Simulation summary

Sr2CaLa2Zr3O12 (P1)
functional: DFT (r2SCAN)
volume: 14.2 Å³ per atom

ZrCd2O4 (C2/m)
functional: DFT (r2SCAN)
volume: 13.7 Å³ per atom

schafarzikite-type NiSb2O4
functional: r2SCAN+U+rVV10
volume: 14.8 Å³ per atom
expt.: volume = 14.79 Å³/atom (diffraction)

K2Mg(CO3)2 (R-3m)
functional: optB86b-vdW
volume: 12.0 Å³ per atom

BaMn2Ru4O11 (Cc)
functional: r2SCAN+U
volume: 11.7 Å³ per atom

Rh4Sc5Si6 (Immm)
functional: r2SCAN+rVV10
volume: 16.2 Å³ per atom

InSnBi (I41md)
functional: r2SCAN+rVV10
volume: 37.2 Å³ per atom

CuPbTlAs2S5 (P-1)
functional: r2SCANh
volume: 24.2 Å³ per atom

BeAs2 (I4_122)
functional: DFT (r2SCAN)
volume: 18.1 Å³ per atom

Co2Fe8Si (C2/m)
functional: DFT (r2SCAN)
volume: 11.5 Å³ per atom

AlInSeS2 (Cc)
functional: DFT (r2SCAN)
volume: 24.8 Å³ per atom

CoCuBr4 (P2/m)
functional: DFT (r2SCAN)
volume: 25.7 Å³ per atom